Q: What does r²SCAN give for Nb2Ni3Al (P63/mmc)?
A: The intraband plasma frequency is 3.38 eV, the r.m.s. Fermi speed is 2.43 ×10⁵ m/s, the electrical resistivity times electron MFP is 11.9 ×10⁻¹⁶ Ω m², the ω_p,min is 3.24 eV, the plasma frequency along the direction where it is highest is 3.63 eV and the figure of merit ρλ along the optimal transport axis is 10.5 ×10⁻¹⁶ Ω m².

Q: What does r²SCAN give for Zr3Ni3Ga8 (C2/m)?
A: The real dielectric function ε_1(633 nm) is 7.2 and the imaginary part of the relative permittivity at 633 nm is 24.

Q: What does r²SCAN give for SrGaSn (P-6m2)?
A: The V/N is 29 Å3/atom.
Experimentally, SrGaSn (P63/mmc) has a volume of 27.91 Å³/atom (diffraction).

Task: estimate the r²SCAN result for Y4Rh7P6 (Im-3m).
Answer: L* 78, colour parameter a* -7, CIE b* 8 and chroma (C*_ab) 11

Q: What does r²SCAN give for Na3PaZr2Se6 (P-1)?
A: The shortest Zr–Se bond length is 2.72 angstrom, the shortest Pa–Se bond length is 2.86 angstrom and the shortest Na–Se bond length is 2.92 angstrom.

Task: estimate the r2SCAN+rVV10 result for Cs3NbSe4 (Pnma).
Answer: V/N 39 Å3/atom
As measured, it has a volume of 39.27 Å³/atom (293 K, diffraction).

Task: estimate the r²SCAN result for ScCoNiB2 (I-4m2).
Answer: volume-normalised absorption cross-section of a small spherical particle in water over 400–700 nm 19 μm²/μm³ and volume-normalised absorption cross-section of a small spherical particle in water over 700–1350 nm 4.6 μm²/μm³

Task: estimate the r²SCAN result for YScMg2Ag4 (R-3m).
Answer: real dielectric function ε_1(633 nm) -5.2 and imaginary part of the relative permittivity at 633 nm 7.0

Q: What does r2SCAN with spin–orbit coupling give for CuIrSiS4 (Imma)?
A: The VB spin splitting is 0.00 meV, the k-linear spin-splitting coefficient of the valence band is 0.00 eV Å, the spin-orbit-induced spin splitting in the conduction band is 0.00 meV and the CB spin-splitting coefficient α is 0.00 eV Å.

Q: What does r²SCAN give for CaRhIrP2 (C2/m)?
A: The DOS at E_F with SOC is 0.39 per eV per atom and the E_coh with spin-orbit coupling is 5.06 eV atom⁻¹.

Q: What does r²SCAN give for Y5Ni2Te (I4/mcm)?
A: The interband ε_2 averaged over 800–2500 nm is 36.

Q: What does r2SCAN+rVV10 shifted to the HSE06 gap give for barićite (Mg3(PO4)2·8H2O)?
A: The static refractive index n(0) is 1.55, the electronic part of the relative permittivity (ε_el) is 2.40, the refractive index at a wavelength of 589 nm is 1.56, the birefringence in the long-wavelength limit is 0.028, the birefringence at 589 nm is 0.028 and the Abbe number V_d is 90.
When Mg3(PO4)2·8H2O (C2/m) is measured, the refractive index is 1.543 (bobierrite, at 589 nm, greatest principal value).

Task: estimate the r²SCAN result for 193Ir Mössbauer spectroscopy of La2Ir3In5 (Cmc21).
Answer: average isomer shift relative to Ir metal 0.38 mm/s

Task: estimate the r²SCAN result for K3NbO3S (P21/m).
Answer: shortest Nb–O bond length 1.83 angstrom, shortest Nb–S bond length 2.36 angstrom and shortest K–O bond length 2.63 angstrom

Q: What does r²SCAN give for tetragonal CeC2 (I4/mmm)?
A: The Ce 5d electron count per atom (filled states) is 1.9, the mean energy of the filled cerium 5d states measured from the Fermi level is -3.74 eV, the Ce 4f electron count per atom (filled states) is 1.1, the mean energy of the filled cerium 4f states measured from the Fermi level is -0.62 eV, the C 2p electron count per atom (filled states) is 2.9 and the mean energy of the filled carbon 2p states measured from the Fermi level is -4.36 eV.

Task: estimate the r2SCAN+U result for Mn3Fe2Sb(PO4)6 (P1).
Answer: density of states effective mass for electrons 2.2 m₀, effective density of states for electrons at room temperature 7.9e+19 per cm³, ΔE to next CB (same spin) 0.38 eV, density of states effective mass of holes 19 m₀, N_v at room temperature 2.1e+21 per cm³ and energy separation to the next valence band of the same spin 0.35 eV